Computed values

Experiment gives GaN (F-43m) a = 4.52 Å (β) and a density of 6.095 g/cm³ (zincblende). zinc-blende gallium nitride was studied in DFT (PBEsol), where its lattice constant a equals 4.496 Å, its density equals 6.118 g/cm³, its mean distance to the nearest neighbour equals 1.947 Å and its shortest distance between two atoms equals 1.947 Å.
Within DFT (PBE), orthorhombic Ni$_2$CuSn (Cmcm, No. 63) is found to have a lattice constant a of 5.432 Å, a lattice constant b of 9.165 Å, a lattice constant c of 4.320 Å, a density of 9.253 g/cm³, a mean distance to the nearest neighbour of 2.569 Å and a shortest distance between two atoms of 2.541 Å.
In the lab, AuCuSn2 (P-3m1) shows a = 4.26, c = 5.269 Å (single crystal, X-ray diffraction). Within DFT (PBEsol), AuCuSn2 (P-3m1) is found to have a lattice constant a of 4.232 Å, a lattice constant c of 5.238 Å, a density of 10.17 g/cm³, a mean distance to the nearest neighbour of 2.670 Å and a shortest distance between two atoms of 2.619 Å.
A Fe dopant on a Ga site (Fe$_{\mathrm{Ga}}$) (site 3 of 5) in rhombohedral ordered GaP$_{0.2}$As$_{0.8}$ (R3m, No. 160) (1 in every 15 substituted) was studied in DFT (PBE), where its lattice constant a equals 4.016 Å, its lattice constant c equals 49.32 Å, its mean distance from the doped site to its 4 nearest neighbours equals 2.374 Å and its change in volume per atom equals -0.619 %.
A S dopant on an I site (S$_{\mathrm{I}}$) (4-fold site) in orthorhombic cesium triiodide (CsI$_3$) (Pnma, No. 62) (1 in every 24 substituted) was studied in DFT (PBEsol), where its lattice constant a equals 10.63 Å, its lattice constant b equals 6.819 Å, its lattice constant c equals 10.26 Å, its mean distance from the doped site to its 2 nearest neighbours equals 2.635 Å and its change in volume per atom equals -0.082 %.
Experimentally, VSe2 (P-3m1) has a = 3.36, c = 6.09 Å (1T). Within PBE+D3(BJ), VSe2 (P-3m1) (remark: not the ground state) is found to have a lattice constant a of 3.294 Å, a lattice constant c of 5.993 Å, a density of 6.160 g/cm³, a mean distance to the nearest neighbour of 2.468 Å and a mean spacing of the layers of 5.993 Å.
Within DFT (PBEsol), an As dopant on a S site (As$_{\mathrm{S}}$) (site 1 of 6) in trigonal ordered Cd$_{0.5}$Zn$_{0.5}$S (P3m1, No. 156) (x_As = 16.7%) is found to have a lattice constant a of 3.922 Å, a lattice constant c of 20.06 Å, a mean distance from the doped site to its 4 nearest neighbours of 2.472 Å and a change in volume per atom of 2.036 %.
A Te dopant on a P site (Te$_{\mathrm{P}}$) (next to 3 Li and 6 Mg) in hexagonal MgLiP (P$\bar{6}$2m, No. 189) (x_Te = 5.56%) was studied in DFT (PBE), where its lattice constant a equals 6.599 Å, its lattice constant c equals 3.883 Å, its mean distance from the doped site to its 9 nearest neighbours equals 2.881 Å and its change in volume per atom equals 2.295 %.